Simulation summary

When CoNiCu (Cm) is calculated with GGA-PBEsol, the a is 9.117 Å, the length of lattice vector b is 2.459 Å, the lattice parameter c is 5.941 Å, the calculated density is 9.367 g/cc, the mean NN distance is 2.421 Å and the β angle of the conventional unit cell is 105.3 degrees.
We ran GGA-PBE on Ni8GeSi7 (Pm) (+3.6% uniaxial strain along [001]) and found that its a is 5.334 Å, its length of lattice vector b is 3.203 Å, its lattice parameter c is 11.71 Å, its calculated density is 6.132 g/cc, its mean NN distance is 2.308 Å and its smallest first-neighbour distance of germanium is 2.362 Å.
We ran GGA-PBE on Al2PAs (P3m1, no. 156) and found that its a is 3.964 Å, its lattice parameter c is 6.513 Å, its calculated density is 2.995 g/cc and its mean NN distance is 2.412 Å.
When HfZr2Nb2N5 (Cm, no. 8) (+3% uniaxial strain along [010]) is calculated with GGA-PBEsol, the a is 10.37 Å, the length of lattice vector b is 3.251 Å, the lattice parameter c is 7.714 Å, the calculated density is 9.027 g/cc, the mean NN distance is 2.191 Å and the smallest first-neighbour distance of hafnium is 2.158 Å.
When tetragonal Sr2MgMoO6 is calculated with GGA-PBE, the a is 5.611 Å, the lattice parameter c is 8.033 Å, the calculated density is 5.141 g/cc and the mean NN distance is 2.085 Å. Measurements on it find a = 5.571, c = 7.923 Å (298 K, neutron powder diffraction).
When Ni2Cu2InGa (P-6m2, no. 187) is calculated with GGA-PBE, the a is 4.232 Å, the lattice parameter c is 5.250 Å, the calculated density is 8.748 g/cc and the mean NN distance is 2.473 Å.
When Zr2TiSnTe8 (P2/m, no. 10) (+1% uniaxial strain along [100]) is calculated with PBE+D3(BJ), the a is 6.462 Å, the length of lattice vector b is 7.909 Å, the lattice parameter c is 6.781 Å, the calculated density is 6.565 g/cc, the mean NN distance is 2.820 Å and the smallest first-neighbour distance of tellurium is 2.745 Å.
We ran GGA-PBEsol on SnGeSiN4 (Pm, no. 6) and found that its a is 7.949 Å, its length of lattice vector b is 3.124 Å, its lattice parameter c is 8.101 Å, its calculated density is 5.135 g/cc, its mean NN distance is 1.828 Å and its β angle of the conventional unit cell is 117.7 degrees.
We ran GGA-PBEsol on ScBi2GaO6 (R3, no. 146) (-0.5% uniaxial strain along [0001]) and found that its a is 5.620 Å, its lattice parameter c is 13.95 Å, its calculated density is 8.207 g/cc, its mean NN distance is 2.060 Å, its smallest first-neighbour distance of bismuth is 2.314 Å and its distance from bismuth to the furthest atom in its first coordination sphere is 2.482 Å.
When In8P6AsSb (Cm) is calculated with GGA-PBE, the a is 28.15 Å, the length of lattice vector b is 4.291 Å, the lattice parameter c is 7.439 Å, the calculated density is 4.827 g/cc, the mean NN distance is 2.600 Å and the β angle of the conventional unit cell is 95.08 degrees.
When AgNbO3 (Cmcm, no. 63) (-1% uniaxial strain along [001]) is calculated with GGA-PBEsol, the a is 7.751 Å, the length of lattice vector b is 7.854 Å, the lattice parameter c is 7.766 Å, the calculated density is 6.990 g/cc, the mean NN distance is 2.071 Å and the smallest first-neighbour distance of silver is 2.336 Å. When unstrained AgNbO3 (phase not stated) is measured, the density is 6.8 g/cm³ (theoretical (X-ray) density).
When RhPt (R-3m, no. 166) is calculated with r²SCAN, the a is 2.747 Å, the lattice parameter c is 13.37 Å, the calculated density is 16.99 g/cc and the mean NN distance is 2.735 Å.
When a sheet of MoTe2 (+1% uniaxial strain in its plane, at right angles to a shortest lattice vector) is calculated with GGA-PBE, the a is 3.468 Å, the length of lattice vector b is 6.424 Å, the mean NN distance is 2.755 Å, the thickness between the outermost atoms is 4.151 Å, the smallest first-neighbour distance of molybdenum is 2.714 Å and the distance from molybdenum to the furthest atom in its first coordination sphere is 2.902 Å.
We ran GGA-PBEsol on CoFe (Cmmm, no. 65) (-1% uniaxial strain along [001]) and found that its a is 2.800 Å, its length of lattice vector b is 3.972 Å, its lattice parameter c is 3.899 Å, its calculated density is 8.790 g/cc, its mean NN distance is 2.400 Å and its smallest first-neighbour distance of iron is 2.400 Å. Experiment gives unstrained CoFe (wairauite, Pm-3m) a density of 8.23 g/cm³ (calculated from X-ray cell).
We ran GGA-PBEsol on Zn2BVAs4 (I-4, no. 82) and found that its a is 5.348 Å, its lattice parameter c is 10.87 Å, its calculated density is 5.259 g/cc and its mean NN distance is 2.206 Å.
We ran GGA-PBEsol on MoSi2-type Au2Al (I4/mmm, no. 139) (-3% uniaxial strain along [001]) and found that its a is 3.376 Å, its lattice parameter c is 8.501 Å, its calculated density is 14.43 g/cc, its mean NN distance is 2.724 Å, its smallest first-neighbour distance of aluminum is 2.746 Å and its distance from aluminum to the furthest atom in its first coordination sphere is 3.376 Å.
We ran GGA-PBE on HoFe4Bi12 (Immm) and found that its a is 9.655 Å, its length of lattice vector b is 9.662 Å and its lattice parameter c is 9.684 Å.
We ran GGA-PBEsol on NaSr2SiI (P4mm, no. 99) (-1% uniaxial strain along [001]) and found that its a is 6.080 Å, its lattice parameter c is 5.631 Å, its calculated density is 2.818 g/cc, its mean NN distance is 3.009 Å, its smallest first-neighbour distance of strontium is 3.060 Å and its distance from strontium to the furthest atom in its first coordination sphere is 3.415 Å.
We ran GGA-PBE on Ta2O5 (Pmmn) (-1% uniaxial strain along [001]) and found that its a is 3.874 Å, its length of lattice vector b is 13.15 Å, its lattice parameter c is 3.866 Å, its calculated density is 7.451 g/cc, its mean NN distance is 1.946 Å and its smallest first-neighbour distance of tantalum is 1.916 Å. As measured, unstrained Ta2O5 (phase not stated) has a density of 7.93 g/cm³ (298 K).
When YLuO3 (R3c, no. 161) (+0.75% uniaxial strain along [11-20]) is calculated with GGA-PBEsol, the a is 5.681 Å, the lattice parameter c is 14.79 Å, the calculated density is 7.478 g/cc, the mean NN distance is 2.185 Å, the smallest first-neighbour distance of lutetium is 2.173 Å and the distance from lutetium to the furthest atom in its first coordination sphere is 2.291 Å.
We ran PBE+U on MnTl2O4 (Fd-3m) and found that its a is 9.451 Å.
We ran GGA-PBE on In2Ga5P7 (R3m) (+0.75% biaxial strain in the (0001) plane) and found that its a is 4.012 Å, its lattice parameter c is 68.30 Å, its calculated density is 4.160 g/cc, its mean NN distance is 2.408 Å, its smallest first-neighbour distance of gallium is 2.375 Å and its distance from gallium to the furthest atom in its first coordination sphere is 2.436 Å.
When CoNi3B2 (Fmm2) is calculated with GGA-PBE, the a is 4.236 Å, the length of lattice vector b is 7.038 Å, the lattice parameter c is 7.043 Å, the calculated density is 8.119 g/cc, the mean NN distance is 2.124 Å and the smallest first-neighbour distance of cobalt is 2.124 Å.
When Co (Fm-3m, no. 225) (at 20 GPa) is calculated with GGA-PBEsol, the a is 3.398 Å, the calculated density is 9.974 g/cc, the mean NN distance is 2.403 Å, the smallest first-neighbour distance of cobalt is 2.403 Å, the distance from cobalt to the furthest atom in its first coordination sphere is 2.403 Å and the volumetric change is -6.527 %. When Co (cubic, Fm-3m) at ambient pressure is measured, a = 3.561 Å. When Co (fcc, Fm-3m) at ambient pressure is measured, the density is 8.8 g/cm³ (298 K).
We ran GGA-PBE on WC-type TaN (+1.2% uniaxial strain along [0001]) and found that its a is 2.944 Å, its lattice parameter c is 2.933 Å, its calculated density is 14.70 g/cc, its mean NN distance is 2.245 Å, its smallest first-neighbour distance of tantalum is 2.245 Å and its distance from tantalum to the furthest atom in its first coordination sphere is 2.245 Å. Measurements on unstrained TaN (WC type, P-6m2) find a = 2.936, c = 2.886 Å. Measurements on unstrained TaN (phase not stated) find a density of 13.8 g/cm³ (given as specific gravity).
When PtSn3P2 (P1, no. 1) is calculated with GGA-PBEsol, the a is 5.395 Å, the length of lattice vector b is 6.043 Å, the lattice parameter c is 8.847 Å, the calculated density is 7.517 g/cc, the mean NN distance is 2.498 Å and the smallest first-neighbour distance of tin is 2.531 Å.
We ran GGA-PBEsol on Bi3Sb (Pm) (+1.5% uniaxial strain along [001]) and found that its a is 4.631 Å, its length of lattice vector b is 4.465 Å, its lattice parameter c is 6.558 Å, its calculated density is 9.185 g/cc, its mean NN distance is 3.011 Å and its smallest first-neighbour distance of antimony is 2.983 Å.
When RhCo (P-6m2, no. 187) (+1% biaxial strain in the (0001) plane) is calculated with GGA-PBEsol, the a is 2.646 Å, the lattice parameter c is 4.117 Å, the calculated density is 10.77 g/cc, the mean NN distance is 2.563 Å, the smallest first-neighbour distance of cobalt is 2.563 Å and the distance from cobalt to the furthest atom in its first coordination sphere is 2.646 Å.
We ran GGA-PBEsol on Nb3Mo3PtAl (Pmm2, no. 25) and found that its a is 5.030 Å, its length of lattice vector b is 5.050 Å, its lattice parameter c is 5.012 Å, its calculated density is 10.29 g/cc, its mean NN distance is 2.578 Å and its smallest first-neighbour distance of molybdenum is 2.498 Å.
When MnFeCo3Ni3 (P4mm, no. 99) (+0.75% biaxial strain in the (001) plane) is calculated with GGA-PBEsol, the a is 3.509 Å, the lattice parameter c is 6.902 Å, the calculated density is 9.057 g/cc, the mean NN distance is 2.445 Å, the smallest first-neighbour distance of cobalt is 2.424 Å and the distance from cobalt to the furthest atom in its first coordination sphere is 2.482 Å.
When rock-salt LaAs (-0.5% uniaxial strain along [111]) is calculated with GGA-PBEsol, the a is 6.107 Å, the calculated density is 6.237 g/cc, the mean NN distance is 3.053 Å, the smallest first-neighbour distance of lanthanum is 3.053 Å, the distance from lanthanum to the furthest atom in its first coordination sphere is 3.053 Å and the average transverse strain is 0.163 %. Experiment gives unstrained LaAs (NaCl type, Fm-3m) a = 6.137 Å.
When CsRbPb2I6 (P4/mmm, no. 123) (at 6 GPa) is calculated with GGA-PBEsol, the a is 5.818 Å, the lattice parameter c is 11.70 Å, the calculated density is 5.846 g/cc, the mean NN distance is 3.143 Å, the smallest first-neighbour distance of rubidium is 3.962 Å and the distance from rubidium to the furthest atom in its first coordination sphere is 4.114 Å.